Computed values

Ruddlesden-Popper barium orthostannate; TASK; optical absorption threshold at 10 per micron 5.514 eV; reflectance R at λ = 589 nm 9.326 %; RI at 589 nm 1.879; Im(ñ) at 589 nm 0.000; RI at 193 nm 2.241; Im(ñ) at 193 nm 0.317
Y2TaNbO8 [P2]; r2SCAN; optical absorption threshold at 10 per micron 4.762 eV; reflectance R at λ = 589 nm 14.41 %; RI at 589 nm 2.224; Im(ñ) at 589 nm 0.000; RI at 193 nm 2.390; Im(ñ) at 193 nm 0.946
GaGeP [P3m1, trigonal]; OFR2; optical absorption threshold at 10 per micron 2.112 eV; reflectance R at λ = 589 nm 41.92 %; RI at 589 nm 4.627; Im(ñ) at 589 nm 0.449; RI at 193 nm 1.093; Im(ñ) at 193 nm 2.703
PbMgP2 [I-42d, tetragonal], +2.4% uniaxial strain along [001]; GAM; optical absorption threshold at 10 per micron 1.390 eV; reflectance R at λ = 589 nm 34.99 %; RI at 589 nm 3.182; Im(ñ) at 589 nm 1.446; RI at 193 nm 1.567; Im(ñ) at 193 nm 2.183
PbLa2ZnO6 [R-3, rhombohedral]; r2SCAN; optical absorption threshold at 10 per micron 3.123 eV; reflectance R at λ = 589 nm 17.47 %; RI at 589 nm 2.436; Im(ñ) at 589 nm 0.016; RI at 193 nm 2.201; Im(ñ) at 193 nm 1.127
SrLi2GeSe4 [I-42m, tetragonal], at 0.5 GPa; HSE06; optical absorption threshold at 10 per micron 3.860 eV; reflectance R at λ = 589 nm 17.31 %; RI at 589 nm 2.425; Im(ñ) at 589 nm 0.000; RI at 193 nm 2.651; Im(ñ) at 193 nm 1.817
ilmenite-type calcium tin oxide, +2.25% shear strain between [1-100] and [11-20]; PBEsol; optical absorption threshold at 10 per micron 4.042 eV; reflectance R at λ = 589 nm 12.27 %; RI at 589 nm 2.078; Im(ñ) at 589 nm 0.000; RI at 193 nm 2.427; Im(ñ) at 193 nm 0.538
TlSbF8 [Amm2, orthorhombic]; r2SCAN; optical absorption threshold at 10 per micron 4.453 eV; reflectance R at λ = 589 nm 6.568 %; RI at 589 nm 1.689; Im(ñ) at 589 nm 0.003; RI at 193 nm 1.540; Im(ñ) at 193 nm 0.451
SnZnMgO4 [Cm, monoclinic]; HSE06; optical absorption threshold at 10 per micron 4.840 eV; reflectance R at λ = 589 nm 8.106 %; RI at 589 nm 1.796; Im(ñ) at 589 nm 0.000; RI at 193 nm 1.964; Im(ñ) at 193 nm 0.323
strontium metaborate [Cccm, orthorhombic]; HSE06; optical absorption threshold at 10 per micron 9.889 eV; reflectance R at λ = 589 nm 5.747 %; RI at 589 nm 1.631; Im(ñ) at 589 nm 0.000; RI at 193 nm 1.755; Im(ñ) at 193 nm 0.000; vs experiment: SrB2O4 (Pbcn): refractive index = 1.65 (powder, at 589 nm, middle principal value, grain immersion)
CaNiF6 [R-3], +3.6% biaxial strain in the (11-20) plane, other dimensions held; PBEsol; optical absorption threshold at 10 per micron 2.574 eV; reflectance R at λ = 589 nm 11.14 %; RI at 589 nm 1.999; Im(ñ) at 589 nm 0.069; RI at 193 nm 0.755; Im(ñ) at 193 nm 0.012
Nb2Mg3O8 [C2/m, monoclinic], -3% uniaxial strain along [100]; TASK; optical absorption threshold at 10 per micron 5.695 eV; reflectance R at λ = 589 nm 9.544 %; RI at 589 nm 1.894; Im(ñ) at 589 nm 0.000; RI at 193 nm 2.714; Im(ñ) at 193 nm 0.961
VAuO3 [R-3, rhombohedral]; HSE06; optical absorption threshold at 10 per micron 2.526 eV; reflectance R at λ = 589 nm 24.82 %; RI at 589 nm 2.981; Im(ñ) at 589 nm 0.106; RI at 193 nm 1.887; Im(ñ) at 193 nm 1.430
SbAs3Se2Te4 [Pm]; rev-vdW-DF2; optical absorption threshold at 10 per micron 0.790 eV; reflectance R at λ = 589 nm 75.61 %; RI at 589 nm 4.311; RI at 193 nm 1.217; Im(ñ) at 193 nm 1.131
barium hexafluorozirconate [Fm-3m, cubic], -2.25% biaxial strain in the (110) plane; TASK; optical absorption threshold at 10 per micron 9.202 eV; reflectance R at λ = 589 nm 1.924 %; RI at 589 nm 1.322; Im(ñ) at 589 nm 0.000; RI at 193 nm 1.395; Im(ñ) at 193 nm 0.000
Hf2PbSrO6 [Imm2, orthorhombic]; HSE06; optical absorption threshold at 10 per micron 5.074 eV; reflectance R at λ = 589 nm 12.90 %; RI at 589 nm 2.121; Im(ñ) at 589 nm 0.000; RI at 193 nm 2.913; Im(ñ) at 193 nm 0.833
SnAlCuSe4 [I-4, tetragonal]; EV93; optical absorption threshold at 10 per micron 1.678 eV; reflectance R at λ = 589 nm 22.87 %; RI at 589 nm 2.650; Im(ñ) at 589 nm 0.649; RI at 193 nm 2.108; Im(ñ) at 193 nm 2.029
PbHgS [P3m1, trigonal], on the lattice of HgGeS; HSE06; optical absorption threshold at 10 per micron 0.974 eV; reflectance R at λ = 589 nm 37.04 %; RI at 589 nm 3.741; Im(ñ) at 589 nm 1.135; RI at 193 nm 1.413; Im(ñ) at 193 nm 1.745
BiHg2SbO6 [R-3, rhombohedral]; GW (G0W0 from r2SCAN); optical absorption threshold at 10 per micron 3.048 eV; reflectance R at λ = 589 nm 18.12 %; RI at 589 nm 2.482; Im(ñ) at 589 nm 0.000; RI at 193 nm 2.045; Im(ñ) at 193 nm 1.044
In2CS [I-42d, tetragonal]; HSE06; optical absorption threshold at 10 per micron 3.104 eV; reflectance R at λ = 589 nm 21.29 %; RI at 589 nm 2.704; Im(ñ) at 589 nm 0.143; RI at 193 nm 2.218; Im(ñ) at 193 nm 2.163
chalcopyrite CuBSe2 [I-42d, tetragonal], +1% biaxial strain in the (100) plane; PBEsol; optical absorption threshold at 10 per micron 2.388 eV; reflectance R at λ = 589 nm 35.62 %; RI at 589 nm 3.959; Im(ñ) at 589 nm 0.092; RI at 193 nm 2.536; Im(ñ) at 193 nm 2.123
Cu2MoSe4 [I-42m], +1.2% shear strain between [100] and [001]; HSE06; optical absorption threshold at 10 per micron 2.139 eV; reflectance R at λ = 589 nm 36.88 %; RI at 589 nm 4.058; Im(ñ) at 589 nm 0.364; RI at 193 nm 1.648; Im(ñ) at 193 nm 1.544
Ba2BiTaO6 [C2/m], +0.75% uniaxial strain along [001]; evGW0@PBEsol; optical absorption threshold at 10 per micron 4.290 eV; reflectance R at λ = 589 nm 14.83 %; RI at 589 nm 2.252; Im(ñ) at 589 nm 0.000; RI at 193 nm 2.698; Im(ñ) at 193 nm 1.449
Mn3TeO6 [R-3]; HSEsol; optical absorption threshold at 10 per micron 4.151 eV; reflectance R at λ = 589 nm 11.32 %; RI at 589 nm 2.013; Im(ñ) at 589 nm 0.032; RI at 193 nm 2.228; Im(ñ) at 193 nm 0.321